Calculated properties

With r2SCAN+rVV10, we obtain for CsBF4 [Pnma] a mean atomic volume of 16.9 Å^3/atom. In the lab, it shows a volume of 18.14 Å³/atom (diffraction).
Calculations on an interstitial F atom in Fe2Co3 [I4/mmm, No. 139] with DFT (r2SCAN) (remark: with a doubt in its output) yield an interstitial fluorine binding energy of -1.07 eV.
Calculations on Sr3Bi5(011) surface [Fdd2, No. 43] with RPBE (remark: on the Sr side of (011), next to Sr) yield a RPBE activation energy for CO2* dissociation of 0.97 eV, a RPBE activation energy for CO2 dissociation from the gas phase of 0.218 eV, a RPBE dissociative adsorption energy of CO2 (adjacent fragments) of -0.03 eV and a RPBE transition-state energy for CO2 dissociation of 0.22 eV.
With DFT (r2SCAN), we obtain for W2Al [I4/mmm] a rigidity modulus of 100 GPa and an elastic modulus of 263 GPa.
Calculations on TiSn23Ge8Te32 [Cm, No. 8] with r2SCAN+rVV10 yield a crystallographic density Dx of 6.25 g/cc, a decomposition energy (negative if stable) of 41 meV per atom and a cohesion energy of 3.30 eV atom⁻¹.
With DFT (r2SCAN), we obtain for the (100) surface of antiperovskite Mn3ZnN [Pm-3m] (remark: on the MnZn side of (100), next to Mn) an energy barrier for dissociating gaseous H2 on the surface (r²SCAN) of 0.171 eV and an ETS for H2 dissociation in r2SCAN of 0.17 eV.
With r2SCAN+rVV10, we obtain for RhAl31Bi16Sb16 [C2, No. 5] a crystallographic density Dx of 5.33 g/cc, a decomposition energy (negative if stable) of 86 meV per atom and a cohesion energy of 3.32 eV atom⁻¹.
Calculations on Tm2NpO6 [P42/mnm] with DFT (r2SCAN) yield a crystallographic density Dx of 8.81 g/cc and a decomposition energy (negative if stable) of -9 meV per atom.
With DFT (r2SCAN), we obtain for Sm3Ru [Pnma, No. 62] a crystallographic density Dx of 8.15 g/cc, a decomposition energy (negative if stable) of -3 meV per atom and an electronic density of states at the Fermi level N(EF) of 0.79 per eV per atom.
Calculations on the (221) surface of W5Pt3 [Cmmm] with RPBE (remark: on (221), nearest to W) yield a RPBE activation energy for N2 dissociation from the gas phase of 0.03 eV.
Calculations on the (4-2-23) surface of Hf3ZrO [R-3] (slab: large) with the study of adsorption in BEEF-vdW (on RPBE's structures) yield a BEEF-vdW ensemble uncertainty in the H adsorption energy of 0.07 eV.
With DFT (r2SCAN), we obtain for MgSc6S8(100) surface [Fm-3m, No. 225] a r2SCAN energy change on adsorption of CO2 without dissociation of -1.23 eV.